Calculated properties

Within r2SCAN meta-GGA, Li₃Pb (Fm3̄m, no. 225) is found to have an atomic volume of 18.5 Å3/atom. Experimentally, Li3Pb (Fm-3m) has a volume of 18.69 Å³/atom (diffraction).

Within r2SCAN meta-GGA, Na₂CaO₂ (C2/c, no. 15) is found to have an atomic volume of 15.6 Å3/atom.